Calculated properties

Calculations on GaRuTcW (#216) with phonons alone in PBEsol, at 300 K yield a mean free path of electrons at 300 K of 12.5 nm.

With r²SCAN+rVV10, we obtain for B2 MgLa (#221) a density of 4.36 g/cm³, an energy above competing phases of -6 meV/atom, a cohesive energy of 3.14 eV/atom and a states at Fermi level of 1.04 per eV per atom.

Calculations on LaAgCdP2 (P3m1) with r²SCAN+rVV10 (remark: without LO-TO splitting) yield a highest zone-center phonon of 287 cm⁻¹.

Calculations on BeCO3·H2O (P1) with r²SCAN, static, by perturbation theory yield a powder-averaged static d of 1.35 pm/V and a largest static d for like polarisations of 2.33 pm/V.

Calculations on ScSCNCl₂ (#2) with r²SCAN+D4 yield a static dielectric constant of 6.4.

Calculations on Mo₂TiScC₄ (#164) with DFT (PBEsol) yield a formation energy of -0.53 eV per atom.

With r²SCAN+rVV10, we obtain for ZrRb₂Te₃ (#36) a volume of 41.1 Å³ per atom.

With r²SCAN, for the best-conducting or the mean polarisation, we obtain for Bi₂SrLiI (#129) an energy of the lowest plasmon for the best-conducting or the mean polarisation of 14.22 eV.

With r2SCAN meta-GGA, we obtain for Os₂Ge₃ (#60) an electronic permittivity of 20.80.

Calculations on Co₃YB₂ (#191) with r2SCAN meta-GGA yield a largest atomic moment of 0.62 μB, a magnetisation of 0.00 T, a size of the spin polarisation at Fermi level of 0.0 % and a lead of parallel spins over the best other order of -16.2 meV per magnetic atom.

Calculations on RhZr₂H₂ (#139) with r2SCAN meta-GGA yield a volume of 12.6 Å³ per atom.

As measured, SnZrF6 (P2/c) has a volume of 13.83 Å³/atom (295 K, diffraction). Calculations on SnZrF₆ (#225) with r2SCAN meta-GGA yield a volume of 21.5 Å³ per atom.

Calculations on MoTaSc₂C₄ (#194) with r2SCAN meta-GGA yield a density of 7.56 g/cm³, an energy above competing phases of 3 meV/atom, a cohesive energy of 7.15 eV/atom and a states at Fermi level of 0.44 per eV per atom.

With r²SCAN+D4, we obtain for Ga2Se5 (P-1) a magnetic moment of 0.00 μB per atom.

With HSE06 hybrid DFT, we obtain for Ba4BiAsO (I4mm) a calculated least direct gap of 1.12 eV.

Calculations on Sr3Mg3CuHg2 (P-62m) with r2SCAN meta-GGA yield a magnetic moment of 0.00 μB per atom.

With r²SCAN+rVV10, we obtain for MoIrB2 (Imm2) a density of 12.05 g/cm³, a cohesive energy of 6.81 eV/atom and a states at Fermi level of 0.391 per eV per atom.

Calculations on anti-Ruddlesden-Popper Ba₄Sb₂O (#139) with G0W0 with spin-orbit coupling yield a calculated band gap of 1.37 eV.

With a learned potential, harmonic, on a structure that the potential relaxed and DFT didn't, we obtain for CdHg₂ (#180) a lowest optical phonon at Γ (negative if imaginary) by a learned potential of 8 cm⁻¹, a highest phonon at Γ without the LO shift by a learned potential of 103 cm⁻¹, a lowest phonon among the waves that double the cell (negative if imaginary) by a learned potential of -6 cm⁻¹ and a top of the phonon spectrum by a learned potential of 121 cm⁻¹.

With DFT (PBEsol), we obtain for IrV₂B₂ (#127) (wavelength: 633, thickness: 10) a least plasma energy over polarisations of 3.49 eV, a reflectance at 633 nm of 54 %, a plasmonic quality −ε1/ε2 at 633 nm of 0.00, a lightness L* of 77, a redness a* of 2 and a yellowness b* of -2.

With r2SCAN meta-GGA, we obtain for TaLuN₂ (#187) a volume of 11.5 Å³ per atom.

Calculations on PtSrLi₈ (#225) with r2SCAN meta-GGA yield a density of 2.30 g/cm³, an energy above competing phases of 99 meV/atom, a cohesive energy of 2.12 eV/atom and a states at Fermi level of 0.41 per eV per atom.

Calculations on TaCu₃Te₃Se (#160) with r²SCAN, of the electrons alone yield a refractive index of 2.824 and a birefringence of 0.071.

With HSE06, on the structure from r²SCAN, of the electrons alone, at long wavelengths, we obtain for NaScSe₂O₆ (#62) a birefringence in HSE06 of 0.111 and a refractive index in HSE06 of 1.761.

Experimentally, InNaS2 (R-3m) has a band gap of 2.3 eV. Calculations on InNaS₂ (#166) with HSE06 hybrid DFT yield a calculated band gap of 2.83 eV.

Calculations on ZnNa₆S₄ (#186) with r²SCAN+rVV10 yield a hydrostatic piezoelectric coefficient of 3.0 pC/N, a least principal strain coefficient in a field along the polar axis of -4.8 pC/N, a largest piezoelectric shear coefficient of 14.6 pC/N and a largest coupling of a shear thickness vibration of 5.5 %.

Calculations on VCu₂LiO₄ (#121) (temperature: 900, carriers: electrons, doping: 19) with r2SCAN meta-GGA yield a mobility of electrons at 900 K by AMSET along the second-best axis of 1 cm²/(V s), a share of polar phonons in the pure crystal's scattering of electrons at 900 K of 88 %, a mobility with 10¹⁹ electrons per cm³ at 900 K by AMSET of 2 cm²/(V s), a conductivity with 10¹⁹ electrons per cm³ at 900 K by AMSET of 3.00 S/cm, an electronic permittivity, as AMSET was given it of 7.7 and a static permittivity, as AMSET was given it of 11.1.

Calculations on Nb₇Zr (#123) with r2SCAN meta-GGA yield an energy above competing phases of 48 meV/atom and a states at Fermi level of 1.54 per eV per atom.

Calculations on La2CoAlO6 (I4/m) (no spin) with r²SCAN+U yield a volume of 10.9 Å³ per atom.

With r2SCAN meta-GGA, we obtain for Rb2HfP2 (Ibam) a formation energy of -0.85 eV per atom.

Calculations on Nb₃SeBr₇ (#156) with r²SCAN+D4 yield a magnetic moment of 0.00 μB per atom.

Calculations on BiBrCl₂ (#62) with r²SCAN+rVV10 yield a formation energy of -1.07 eV per atom.